Calculated properties

- InTaO4 in Cmmm, neutral Ta vacancy, 24-atom cell: HSE06 calculated largest gap near EF 2.216 eV, total magnetic moment per cell 5 Bohr magnetons, largest local magnetic moment (spin contribution) 0.921 Bohr magnetons
- Sc3VO7 in C222_1, Mo-on-vanadium substitution (Mo(V)), substituted fraction x = 1/4: MN15 (remark: doubtful) calculated largest gap near EF 3.275 eV
- Zr2Br5Cl in Amm2: B3PW91 calculated largest gap near EF 1.462 eV, calculated electronic gap between occupied and empty levels 1.313 eV
- MgZnSSe in P63mc, neutral Mg-on-Zn antisite, 32-atom cell: GW (G₀W₀@r2SCAN) calculated largest gap near EF 3.669 eV, calculated electronic gap between occupied and empty levels 3.669 eV
- Sr2ZnTe2F2 in P-4m2, Cl-on-F substitution (ClF) (site 2 of 2), substituted fraction x = 1/8: r2SCAN calculated largest gap near EF 2.201 eV, calculated electronic gap between occupied and empty levels 2.201 eV
- Zr2TiSe6 in P-3m1, neutral Se vacancy (VSe) (site 3 of 3), supercell of 36 atoms: HSE06+D3(BJ) calculated largest gap near EF 0.458 eV, calculated electronic gap between occupied and empty levels 0.000 eV
- CrSeBr in P3m1: DD-RSH-CAM calculated largest gap near EF 2.339 eV, calculated electronic gap between occupied and empty levels 2.339 eV, largest local magnetic moment (spin contribution) 3.338 Bohr magnetons
- w-BN, Ga-on-B substitution (GaB), substituted fraction x = 1/36: GW (G₀W₀@r2SCAN) calculated largest gap near EF 6.578 eV, calculated electronic gap between occupied and empty levels 6.578 eV; vs experiment: undoped BN (hexagonal, P63/mmc): band gap 6.4 eV (approximate)
- Ag2ZnI4 in Pmn2_1, Cd-on-Zn substitution (CdZn), substituted fraction x = 1/4: PBEsol calculated largest gap near EF 1.894 eV, calculated electronic gap between occupied and empty levels 1.894 eV
- Ag2GeS2Te in Imm2: r2SCAN calculated largest gap near EF 0.404 eV, calculated electronic gap between occupied and empty levels 0.404 eV
- celestine (SrSO4) in Pnma, Se-on-S substitution (SeS), doped with 12.5% selenium: HSE06 calculated largest gap near EF 7.125 eV, calculated electronic gap between occupied and empty levels 7.125 eV
- ScIn2Ga2N5 in R3m, Si substituting for Ga (site 1 of 2), 1 in 6: HSE06 calculated largest gap near EF 0.911 eV, calculated electronic gap between occupied and empty levels 0.000 eV
- LaVO4 in P2_1/c, Ti-on-vanadium substitution (Ti(V)), substituted fraction x = 1/4: r2SCAN+D3(BJ)-ATM calculated largest gap near EF 2.891 eV, calculated electronic gap between occupied and empty levels 0.900 eV; vs experiment: undoped LaVO4 (monoclinic monazite, P21/c): band gap 3.4 eV (powder, 300 K, diffuse reflectance)
- BaCa2MgSi2O8 in P-3: AM05 calculated largest gap near EF 5.181 eV, calculated electronic gap between occupied and empty levels 5.181 eV
- β-NaFeO2-type MgSiN2, Pt-on-Si substitution (PtSi), substituted fraction x = 1/8: DSH (remark: doubtful) calculated largest gap near EF 2.746 eV; vs experiment: undoped MgSiN2 (wurtzite-type superstructure, orthorhombic, Pna21): band gap 5.6 eV (powder, X-ray absorption and emission spectroscopy)
- cubic perovskite BaZrO3: LDA calculated largest gap near EF 3.095 eV, calculated electronic gap between occupied and empty levels 3.095 eV; vs experiment: band gap 5.3 eV (cubic perovskite)